## α-molybdic anhydride
rev-vdW-DF2 results
lattice parameter a: 14.258 Å
cell parameter along the b axis: 3.698 Å
lattice parameter c: 3.908 Å
experiment: a = 3.962, b = 13.86, c = 3.697 Å (alpha, orthorhombic layered, powder, Pbnm setting, diffraction, on the paper's own axes)

## monoclinic Ba$_3$Se$_9$Ta$_2$ (space group P2$_1$/c)
optB88-vdW results
lattice parameter a: 7.384 Å
cell parameter along the b axis: 12.459 Å
lattice parameter c: 17.679 Å
lattice angle β: 97.28 degrees
experiment: a = 7.358, b = 12.374, c = 17.593 Å (monoclinic Ba3TM2Se9 type, 273 K, single-crystal XRD, on the paper's own axes)

## Heusler AlHfNi$_2$ (space group Fm$\bar{3}$m)
PBE0 results
lattice parameter a: 6.053 Å
experiment: a = 6.081 Å (Cu2MnAl type)

## marcasite FeTe2 (space group Pnnm)
vdW-DF-cx results
lattice parameter a: 5.205 Å
cell parameter along the b axis: 6.193 Å
lattice parameter c: 3.845 Å
experiment: a = 5.29, b = 6.27, c = 3.86 Å (on the paper's own axes)

## α-beryllium monoxide
r2SCAN+rVV10 results
lattice parameter a: 2.687 Å
lattice parameter c: 4.364 Å
experiment: a = 2.698 Å

## alpha-Bi2O2(SeO3) (space group Aem2)
HSEsol results
lattice parameter a: 11.385 Å
cell parameter along the b axis: 16.235 Å
lattice parameter c: 5.441 Å
experiment: a = 11.425, b = 16.244, c = 5.487 Å (293 K, diffraction, on the paper's own axes)

## hexagonal chromium(I) hydride (space group P6$_3$/mmc)
PBEsol results
lattice parameter a: 2.645 Å
lattice parameter c: 4.298 Å
experiment: a = 2.727 Å (hcp)

## B2 RhGa (space group Pm-3m)
r2SCAN+D4 results
lattice parameter a: 2.992 Å
experiment: a = 3.01 Å (CsCl type)